Computed values

Q: What does PBEsol give for GaAlCu₂O₄ (space group P3̄m1)?
A: The calculated band-gap energy is 1.37 eV.
As measured, CuAl0.5Ga0.5O2 (alloy, R-3m) has a band gap of 2.84 eV (optical absorption).